DFT results

r²SCAN gives Ba on the La site (15-fold site) in La2Zn5Sn in P21/m (site fraction 1/8) a lattice constant a of 4.571 Å, a lattice constant b of 9.135 Å, a lattice constant c of 8.711 Å, a mean distance from the doped site to its 15 nearest neighbours of 3.315 Å and a change in volume per atom of 1.629 %.
r²SCAN gives CaCu4P2 in P42/mnm a lattice constant a of 7.256 Å, a lattice constant c of 3.777 Å, a density of 5.949 g/cm³, a mean distance to the nearest neighbour of 2.430 Å and a shortest distance between two atoms of 2.356 Å.
r²SCAN predicts that Cl on the Se site in MoCu3Se4 in P-43m (site fraction 1/16) has a lattice constant a of 5.604 Å, a mean distance from the doped site to its 4 nearest neighbours of 2.570 Å and a change in volume per atom of -0.111 %.
r²SCAN predicts that Li substituting for Ga (10-fold site) in BaZn2Ga6 in P4/mmm (1 in 24) has a lattice constant a of 4.775 Å, a lattice constant c of 7.883 Å, a mean distance from the doped site to its 10 nearest neighbours of 2.757 Å and a change in volume per atom of -1.197 %.
r²SCAN gives Ga substituting for Au (site 3 of 4) in PdAu9Ag2 in P4/mmm (1 in 36) a lattice constant a of 4.097 Å, a lattice constant c of 12.30 Å, a mean distance from the doped site to its 12 nearest neighbours of 2.882 Å and a change in volume per atom of -0.238 %.
r2SCAN+D3(BJ) gives Hf2Zr2SnS10 in C2/m a lattice constant a of 31.75 Å, a lattice constant b of 3.648 Å, a lattice constant c of 5.890 Å, a density of 4.765 g/cm³, a mean distance to the nearest neighbour of 2.536 Å and a β of the conventional cell of 90.58 °.
r²SCAN predicts that Ca2BiSbO6 in R3 has a lattice constant a of 5.733 Å and a lattice constant c of 14.98 Å.
r²SCAN predicts that SrCuGe in P-6m2 has a lattice constant a of 4.167 Å, a lattice constant c of 4.661 Å, a density of 5.302 g/cm³, a mean distance to the nearest neighbour of 2.720 Å and a shortest distance between two atoms of 2.406 Å.
r²SCAN gives cation-ordered rock-salt lithium orthoniobate a lattice constant a of 8.386 Å. Experimentally, it has a = 8.412 Å (high-temperature form II, cubic).
PBEsol gives Ba3Y4O9 in R3 a lattice constant a of 6.047 Å and a lattice constant c of 25.29 Å. In experiments on it, a = 6.11, c = 25.187 Å (293 K, X-ray and neutron powder diffraction).
r²SCAN predicts that copper antimony disulfide (CuSbS2) in P-1 has a lattice constant a of 4.755 Å, a lattice constant b of 6.339 Å and a lattice constant c of 12.59 Å.
r²SCAN gives NbMoSi in P-62m a lattice constant a of 6.919 Å, a lattice constant c of 3.336 Å, a density of 7.814 g/cm³, a mean distance to the nearest neighbour of 2.561 Å and a shortest distance between two atoms of 2.446 Å.